[DFT-LDA] 1T-CrS2, +1.2% [1-100] uniaxial strain: density of states within about 0.2 eV of the Fermi level = 0.675 states/eV per atom, mean Fermi velocity = 2.663 10⁵ m/s, spin polarisation near the Fermi level = 84.55 %, largest spin moment on one atom = 2.183 μB
[rSCAN] W (Im-3m): density of states within about 0.2 eV of the Fermi level = 0.448 states/eV per atom, mean Fermi velocity = 8.369 10⁵ m/s
[r²SCAN] dhcp Al (P63/mmc), at 1.5 GPa: density of states within about 0.2 eV of the Fermi level = 0.360 states/eV per atom, mean Fermi velocity = 13.57 10⁵ m/s
[GGA-PBE] orthorhombic CoFe2Rh (No. 65), ε_biax = +1% in the (100) plane: density of states within about 0.2 eV of the Fermi level = 0.813 states/eV per atom, spin polarisation near the Fermi level = -66.88 %, largest spin moment on one atom = 3.013 μB
[rSCAN] orthorhombic FeO6Pb2Ta (No. 25), ε_biax = +1% in the (010) plane (remark: not the ground state): density of states within about 0.2 eV of the Fermi level = 0.051 states/eV per atom, spin polarisation near the Fermi level = -32.05 %, largest spin moment on one atom = 4.111 μB; vs measured: unstrained FeO6Pb2Ta (alloy, R3m): ordered moment 3.08 μB (for Fe, 10 K, neutron powder diffraction)
[GGA-PBE] Hf4PtZn (C2/m), on the lattice of Hf4PtCd: density of states within about 0.2 eV of the Fermi level = 0.647 states/eV per atom
[GGA-PBEsol] hexagonal SbW (No. 194) (remark: doubtful): density of states within about 0.2 eV of the Fermi level = 0.482 states/eV per atom, mean Fermi velocity = 3.733 10⁵ m/s
[PW91] hexagonal Ga2La (No. 191): density of states within about 0.2 eV of the Fermi level = 0.538 states/eV per atom, mean Fermi velocity = 4.710 10⁵ m/s, shear modulus (Hill average) = 51.19 GPa, Young's modulus (Hill average) = 122.8 GPa, elastic constant C11 = 151.6 GPa, elastic constant C12 = 40.91 GPa
[DFT-LDA] FeCoB2 (Amm2): density of states within about 0.2 eV of the Fermi level = 0.673 states/eV per atom, mean Fermi velocity = 1.996 10⁵ m/s, spin polarisation near the Fermi level = -31.95 %, largest spin moment on one atom = 0.834 μB
[GFN1-xTB (tight binding)] rhombohedral AlB4N4P (No. 160): density of states within about 0.2 eV of the Fermi level = 0.046 states/eV per atom
[GGA-PBE] orthorhombic MnO4V (No. 65): density of states within about 0.2 eV of the Fermi level = 0.472 states/eV per atom, spin polarisation near the Fermi level = -30.63 %, largest spin moment on one atom = 2.238 μB
[GGA-PBE] rock-salt CTi, +2% [001] uniaxial strain: density of states within about 0.2 eV of the Fermi level = 0.153 states/eV per atom, mean Fermi velocity = 5.604 10⁵ m/s, energy relative to the unstrained cell = 5.298 meV/atom, uniaxial stress, positive in tension = 8.289 GPa
[PBE+D3(BJ)+SOC] AuInSn (Cm): density of states within about 0.2 eV of the Fermi level = 0.416 states/eV per atom
[GGA-PBEsol] orthorhombic C3Ta2Ti (No. 71): density of states within about 0.2 eV of the Fermi level = 0.302 states/eV per atom
[r²SCAN] L10 GaTi, ε = +2.4% along [001], all other strain components zero: density of states within about 0.2 eV of the Fermi level = 0.619 states/eV per atom, mean Fermi velocity = 4.700 10⁵ m/s, energy relative to the unstrained cell = 4.624 meV/atom, uniaxial stress, positive in tension = 4.582 GPa
[GGA-PBE] HfZr3N4 (Cmmm), +1.6% biaxial strain in the (010) plane, other dimensions held: density of states within about 0.2 eV of the Fermi level = 0.353 states/eV per atom, energy relative to the unstrained cell = 11.57 meV/atom, mean in-plane stress, positive in tension = 9.392 GPa